crystal & space group & case & method & remark & result & experiment \\
\hline
HgZn4Se4Te & Imm2 & - & DFT-r2SCAN & without LO-TO splitting & maximum zone-center phonon frequency (no LO-TO splitting) 226 cm⁻¹ & - \\
ordered Cs$_{0.5}$K$_{0.25}$Rb$_{0.25}$CaSb & I4mm & -1.5% uniaxial strain along [100] & vdW-DF-cx & - & elastic strain energy 0.945 meV per atom; uniaxial stress (+ tensile, − compressive) -0.495 GPa & - \\
zincblende cadmium sulphide & F-43m & -2% uniaxial strain along [110] & DFT-r2SCAN & - & volume per atom 25.3 Å^3/atom & unstrained CdS (F-43m): volume = 24.81 Å³/atom (diffraction) \\
scandium copper selenide (ScCuSe$_{2}$) & R-3m & - & rev-vdW-DF2 & - & formation enthalpy -1.03 eV/atom & - \\
orthorhombic indium vanadate & - & -1.5% biaxial strain in the (100) plane & DFT-PBEsol & - & softest optical mode frequency at q = 0 (negative if unstable) 100.1 cm⁻¹; mean electronic dielectric constant ε$_{∞}$ 4.204; direction-averaged n(0) 2.050 & - \\
Ba2Cu2Cd2S5 & C2/m & - & DFT-r2SCAN & - & shortest Cu nearest-neighbour distance 2.282 angstrom; maximum distance from Cu to its first-shell neighbors 2.298 angstrom & - \\
Ta-Mo-W compound TaMoW$_{2}$ & Fm-3m & on the lattice of TaNbW2 & DFT-r2SCAN & - & DOS within ~0.2 eV of E$_{F}$ 0.377 states/eV per atom; average Fermi velocity 7.873 10⁵ m/s; direction-averaged Drude plasma frequency 6.896 eV; (ρλ)_avg over directions 9.291 10⁻¹⁶ Ω m² & - \\
CaAg$_{2}$GeS$_{4}$ & I222 & - & DFT-HSE06 & without LO-TO splitting & maximum zone-center phonon frequency (no LO-TO splitting) 393 cm⁻¹ & - \\
Pd5Sn & C2/m & - & DFT-PBEsol & - & formation enthalpy -0.38 eV/atom & - \\
ordered AlP$_{0.2}$As$_{0.4}$Sb$_{0.4}$ & Imm2 & - & DFT-r2SCAN & - & lattice constant a 4.128 angstrom; b 4.129 angstrom; c-axis length 29.15 angstrom; mass density 3.738 g/cm^3; mean nearest-neighbor separation 2.497 angstrom & - \\
In$_{2}$Ga$_{2}$N$_{3}$As & P3m1 & - & DFT-HSE06 & - & calculated band gap 0.00 eV & - \\
BaSrI2Br2 & Pmn21 & - & DFT-r2SCAN & - & mean electronic dielectric constant ε$_{∞}$ 3.826; direction-averaged n(0) 1.956 & - \\
HfPdGa & P-6m2 & - & DFT-HSE06 & - & formation enthalpy -0.77 eV/atom & - \\
In-Sn compound InSn$_{2}$ & I4/mmm & - & rMS-RPBEl & - & DOS within ~0.2 eV of E$_{F}$ 0.486 states/eV per atom; average Fermi velocity 11.20 10⁵ m/s & - \\
NaAgLiRhH6 & F-43m & - & DFT-r2SCAN & - & volume per atom 8.9 Å^3/atom & - \\
NiAsSe & Pmn2$_{1}$ & - & r²SCAN+rVV10 & - & volume per atom 16.9 Å^3/atom & NiAsSe (P213): volume = 16.66 Å³/atom (diffraction) \\
GaAlAsSb & R3m & -3% biaxial strain in the (0001) plane & LAK & - & volume per atom 26.1 Å^3/atom & - \\
Ti-Pt-Zn-In compound TiPtZnIn & F-43m & - & DFT-r2SCAN & - & mass density 10.66 g/cm^3; mean nearest-neighbor separation 2.777 angstrom; lattice constant a 6.413 angstrom; avg. NN distance at the Pt site (8 neighbors) 2.777 angstrom & - \\
GaAl$_{2}$N$_{2}$P & I-4m2 & - & PET-OMat-S (machine-learned potential) & - & softest optical mode frequency at q = 0 (negative if unstable) 159.9 cm⁻¹ & - \\
wurtzite ZnS & P63mc & +6.75% shear strain between [0001] and [11-20] & DFT-r2SCAN & - & mean nearest-neighbor separation 2.326 angstrom; shortest S nearest-neighbour distance 2.326 angstrom; maximum distance from S to its first-shell neighbors 2.347 angstrom & - \\
ordered Ga$_{0.5}$Al$_{0.5}$P & P-4m2 & -1.5% uniaxial strain along [100] & PBEsol+D3(BJ) & - & elastic strain energy 1.908 meV per atom; uniaxial stress (+ tensile, − compressive) -1.996 GPa & - \\
cesium silver silicide (CsAgSi$_{2}$) & P4$_{2}$/mmc & - & DFT-r2SCAN & - & volume per atom 48.9 Å^3/atom & - \\
Ta-Ni-Co-Cu compound TaNiCo$_{2}$Cu$_{2}$ & Imm2 & - & DFT-PBEsol & - & magnetization M 0.21 μB/atom & - \\
calcium copper silicide (CaCu$_{3}$Si) & I4mm & - & DFT-PBEsol & - & elastic stiffness c33 117.5 GPa; elastic stiffness c44 31.89 GPa; direction-averaged Drude plasma frequency 5.638 eV; ab-plane unscreened plasma frequency 5.473 eV; Drude plasma energy ħω_p along the c axis 5.956 eV; (ρλ)_avg over directions 11.22 10⁻¹⁶ Ω m² & - \\
lanthanum osmium aluminum boride (LaOs$_{2}$Al$_{2}$B) & P4/mmm & - & BLYP & - & formation enthalpy -0.61 eV/atom & - \\
Eu$_{2}$O$_{2}$S & P-3m1 & - & DFT-r2SCAN & - & magnetization M 2.40 μB/atom & - \\
cubic calcium metasilicate perovskite & - & +4.5% biaxial strain in the (110) plane, other dimensions held & DFT (LDA) & without LO-TO splitting & maximum zone-center phonon frequency (no LO-TO splitting) 676 cm⁻¹ & - \\
Ru-Ag compound Ru$_{5}$Ag$_{3}$ & Amm2 & - & DFT (LDA) & doubtful: it includes the strain energy of another functional's geometry & formation enthalpy 0.58 eV/atom & - \\
BeCdGe2As4 & I-4 & +2% uniaxial strain along [001], other dimensions held & DFT-r2SCAN & without LO-TO splitting & maximum zone-center phonon frequency (no LO-TO splitting) 457 cm⁻¹ & - \\
MgCN2 & R-3m & -1% uniaxial strain along [11-20] & DFT-PBEsol & - & elastic strain energy 0.461 meV per atom; uniaxial stress (+ tensile, − compressive) -1.227 GPa & - \\
MgHfIrAl & F-43m & - & SCAN & - & formation enthalpy -0.79 eV/atom & - \\
Hf-Nb-Mo compound HfNbMo & Imma & - & SevenNet-0 (machine-learned potential) & - & formation enthalpy -0.11 eV/atom & - \\